First-principles data

Crystal & Symmetry & Case & Method & Remark & Cell volume per atom [A^3/atom] & experimental value \\
\hline
LiPt2CuO6 & R32 & - & AM05 & doubtful & 10 & - \\
Se1 Te3 W2 & P3m1, #156 & -4.5% strain applied along the [1$\bar{1}$00] axis & rev-vdW-DF2 & - & 23 & - \\
CdZrF$_{6}$ (cadmium hexafluorozirconate) & R$\bar{3}$m, #166 & - & SevenNet-l3i5 (machine-learned potential) & - & 10 & - \\
413 MAX phase Ti$_{4}$AlN$_{3}$ & - & -1.2% strain applied along the [11$\bar{2}$0] axis & PET-MAD-S 1.6 (machine-learned potential) & - & 11 & unstrained Ti4AlN3 (P63/mmc): volume 11.33 Å³/atom (diffraction) \\
Sr2PbTiO6 & I4/m & - & SevenNet-l3i5 (machine-learned potential) & - & 14 & - \\
Hf1 Te8 Ti2 Zr1 & P2/m, #10 & - & r2SCAN+D3(BJ) & - & 29 & - \\
Al1 Ga1 O3 & R$\bar{3}$, #148 & +1.2% strain applied along the [0001] axis & PBE & - & 9 & - \\
SnO$_{2}$ (stannic oxide) & P6$_{3}$/mmc, #194 & - & AM05 & - & 29 & SnO2 (P42/mnm): volume 11.92 Å³/atom (diffraction) \\